Calculated properties

| Compound | Space group | Case | Functional | Calculated smallest direct gap [eV] | Hole eff. mass (directional harmonic avg.) [mₑ] | measured |
|---|---|---|---|---|---|---|
| CuSe2Cl | P2_1/c, No. 14 | two-dimensional (2D) nanosheet, 2 layers | HSE06+D3(BJ) | 1.733 | 0.790 | bulk CuSe2Cl (P21/c): band gap 1.45 eV |